1. VNbCS in R3m: r2SCAN elastic stiffness constant C13 158.9 GPa, elastic stiffness constant C33 324.6 GPa, elastic stiffness constant C44 95.99 GPa, direction-averaged Drude plasma frequency 3.928 eV, basal-plane Drude plasma energy ħω_p 4.525 eV, Drude plasma energy ħω_p along the c axis 2.311 eV
2. IrRhAl2 in P3m1: PBEsol elastic stiffness constant C13 92.97 GPa, elastic stiffness constant C33 392.2 GPa, elastic stiffness constant C44 29.39 GPa, direction-averaged Drude plasma frequency 5.861 eV, basal-plane Drude plasma energy ħω_p 6.720 eV, Drude plasma energy ħω_p along the c axis 3.569 eV
3. hcp Re: PBEsol elastic stiffness constant C13 245.9 GPa, elastic stiffness constant C33 717.8 GPa, elastic stiffness constant C44 170.8 GPa, Poisson's ratio (Voigt–Reuss–Hill average) 0.299, longitudinal sound velocity v_l (polycrystalline) 5.534 km/s, S-wave velocity of the polycrystalline material 2.961 km/s [expt.: C13 195.9 GPa (hexagonal, single crystal, 293 K, ultrasonic), C33 717 GPa (hexagonal, single crystal, 293 K, ultrasonic), C44 162.5 GPa (single crystal, 300 K), Poisson's ratio 0.26 (hexagonal, polycrystal, derived from measured elastic moduli), longitudinal speed of sound 5360 m/s, or 5.36 km/s (hcp, 293 K), transverse speed of sound 2930 m/s (hcp)]
4. NbIr in P4/mmm: r2SCAN elastic stiffness constant C13 196.0 GPa, elastic stiffness constant C33 471.6 GPa, elastic stiffness constant C44 135.9 GPa, direction-averaged Drude plasma frequency 7.868 eV, basal-plane Drude plasma energy ħω_p 7.906 eV, Drude plasma energy ħω_p along the c axis 7.792 eV
5. GaAlN₂ in R3m: PBEsol elastic stiffness constant C13 85.62 GPa, elastic stiffness constant C33 412.5 GPa, elastic stiffness constant C44 95.03 GPa, Poisson's ratio (Voigt–Reuss–Hill average) 0.261, estimated Vickers hardness (empirical correlation) 16.79 GPa, longitudinal sound velocity v_l (polycrystalline) 8.523 km/s
6. MgHgS₂ in P4̄m2: PBEsol elastic stiffness constant C13 51.97 GPa, elastic stiffness constant C33 65.24 GPa, elastic stiffness constant C44 24.55 GPa, Poisson's ratio (Voigt–Reuss–Hill average) 0.370, longitudinal sound velocity v_l (polycrystalline) 4.016 km/s, S-wave velocity of the polycrystalline material 1.824 km/s
7. NbSiC₂ in P4̄m2: PBE elastic stiffness constant C13 141.8 GPa, elastic stiffness constant C33 307.8 GPa, elastic stiffness constant C44 61.83 GPa, Poisson's ratio (Voigt–Reuss–Hill average) 0.375, longitudinal sound velocity v_l (polycrystalline) 7.297 km/s, S-wave velocity of the polycrystalline material 3.264 km/s
8. In₂AlP₂As in I4̄m2: PBEsol elastic stiffness constant C13 54.26 GPa, elastic stiffness constant C33 95.62 GPa, elastic stiffness constant C44 43.01 GPa, Poisson's ratio (Voigt–Reuss–Hill average) 0.293, estimated Vickers hardness (empirical correlation) 5.026 GPa, longitudinal sound velocity v_l (polycrystalline) 5.044 km/s
9. LuNbO₄ in I4₁/amd: PBEsol elastic stiffness constant C13 90.44 GPa, elastic stiffness constant C33 268.8 GPa, elastic stiffness constant C44 20.22 GPa, Poisson's ratio (Voigt–Reuss–Hill average) 0.377, longitudinal sound velocity v_l (polycrystalline) 5.426 km/s, S-wave velocity of the polycrystalline material 2.408 km/s
10. TiMo₂Al in P4/mmm: PBEsol elastic stiffness constant C13 103.1 GPa, elastic stiffness constant C33 337.6 GPa, elastic stiffness constant C44 62.87 GPa, direction-averaged Drude plasma frequency 4.699 eV, basal-plane Drude plasma energy ħω_p 3.194 eV, Drude plasma energy ħω_p along the c axis 6.771 eV
11. MgHgZnTe₃ in P3m1: PBEsol elastic stiffness constant C13 28.13 GPa, elastic stiffness constant C33 73.95 GPa, elastic stiffness constant C44 12.22 GPa, Poisson's ratio (Voigt–Reuss–Hill average) 0.341, longitudinal sound velocity v_l (polycrystalline) 3.250 km/s, S-wave velocity of the polycrystalline material 1.597 km/s
12. NbMo₂ in I4/mmm: PBEsol elastic stiffness constant C13 154.0 GPa, elastic stiffness constant C33 422.8 GPa, elastic stiffness constant C44 86.36 GPa, direction-averaged Drude plasma frequency 7.457 eV, basal-plane Drude plasma energy ħω_p 7.698 eV, Drude plasma energy ħω_p along the c axis 6.950 eV
13. RhNiTi2 in P4/mmm: PBEsol elastic stiffness constant C13 169.1 GPa, elastic stiffness constant C33 238.2 GPa, elastic stiffness constant C44 55.34 GPa, Poisson's ratio (Voigt–Reuss–Hill average) 0.381, longitudinal sound velocity v_l (polycrystalline) 5.772 km/s, S-wave velocity of the polycrystalline material 2.535 km/s
14. Al3Ag in P4/mmm: r2SCAN elastic stiffness constant C13 54.83 GPa, elastic stiffness constant C33 174.3 GPa, elastic stiffness constant C44 44.56 GPa, direction-averaged Drude plasma frequency 9.433 eV, basal-plane Drude plasma energy ħω_p 10.14 eV, Drude plasma energy ħω_p along the c axis 7.835 eV
15. Al4PAsSb2 in I-42m: PBEsol elastic stiffness constant C13 48.56 GPa, elastic stiffness constant C33 95.74 GPa, elastic stiffness constant C44 43.42 GPa, Poisson's ratio (Voigt–Reuss–Hill average) 0.274, estimated Vickers hardness (empirical correlation) 5.176 GPa, longitudinal sound velocity v_l (polycrystalline) 5.414 km/s
16. TaSiC₂ in P3m1: PBEsol elastic stiffness constant C13 117.8 GPa, elastic stiffness constant C33 392.4 GPa, elastic stiffness constant C44 69.39 GPa, direction-averaged Drude plasma frequency 3.875 eV, basal-plane Drude plasma energy ħω_p 3.776 eV, Drude plasma energy ħω_p along the c axis 4.064 eV
17. TiHfCN in P4/mmm: r2SCAN elastic stiffness constant C13 113.6 GPa, elastic stiffness constant C33 531.6 GPa, elastic stiffness constant C44 183.4 GPa, direction-averaged Drude plasma frequency 6.024 eV, basal-plane Drude plasma energy ħω_p 6.010 eV, Drude plasma energy ħω_p along the c axis 6.051 eV
18. IrCu in P6̄m2: PBE elastic stiffness constant C13 135.6 GPa, elastic stiffness constant C33 350.1 GPa, elastic stiffness constant C44 53.27 GPa, direction-averaged Drude plasma frequency 5.912 eV, basal-plane Drude plasma energy ħω_p 6.652 eV, Drude plasma energy ħω_p along the c axis 4.045 eV
19. TiMo₃ in P4/mmm: r2SCAN elastic stiffness constant C13 152.0 GPa, elastic stiffness constant C33 381.9 GPa, elastic stiffness constant C44 52.83 GPa, direction-averaged Drude plasma frequency 7.486 eV, basal-plane Drude plasma energy ħω_p 7.440 eV, Drude plasma energy ħω_p along the c axis 7.577 eV
20. WCo₂Al in P4/mmm: r2SCAN elastic stiffness constant C13 164.3 GPa, elastic stiffness constant C33 387.5 GPa, elastic stiffness constant C44 189.5 GPa, direction-averaged Drude plasma frequency 4.848 eV, basal-plane Drude plasma energy ħω_p 5.012 eV, Drude plasma energy ħω_p along the c axis 4.500 eV
21. KTiS₂ in P3̄m1: WC elastic stiffness constant C13 38.66 GPa, elastic stiffness constant C33 147.3 GPa, elastic stiffness constant C44 38.75 GPa, Poisson's ratio (Voigt–Reuss–Hill average) 0.254, longitudinal sound velocity v_l (polycrystalline) 6.164 km/s, S-wave velocity of the polycrystalline material 3.541 km/s
22. alpha-Zr in P6₃/mmc: PBE elastic stiffness constant C13 66.15 GPa, elastic stiffness constant C33 164.1 GPa, elastic stiffness constant C44 25.33 GPa, Poisson's ratio (Voigt–Reuss–Hill average) 0.339, longitudinal sound velocity v_l (polycrystalline) 4.635 km/s, S-wave velocity of the polycrystalline material 2.290 km/s [expt.: C13 65.3 GPa (single crystal, 298 K), C33 164.8 GPa (single crystal, ultrasonic), C44 32 GPa (hcp, single crystal, 298 K), Poisson's ratio 0.33 (α, hcp, polycrystal), longitudinal speed of sound 4.65 km/s (polycrystal, 293 K), transverse speed of sound 2.25 km/s (polycrystal, 293 K)]
23. HfTiC₂ in P4/mmm: PBEsol elastic stiffness constant C13 106.6 GPa, elastic stiffness constant C33 545.3 GPa, elastic stiffness constant C44 169.5 GPa, direction-averaged Drude plasma frequency 3.499 eV, basal-plane Drude plasma energy ħω_p 3.477 eV, Drude plasma energy ħω_p along the c axis 3.541 eV
24. WVN in R3m: PBEsol elastic stiffness constant C13 242.4 GPa, elastic stiffness constant C33 475.1 GPa, elastic stiffness constant C44 85.17 GPa, direction-averaged Drude plasma frequency 4.559 eV, basal-plane Drude plasma energy ħω_p 4.565 eV, Drude plasma energy ħω_p along the c axis 4.548 eV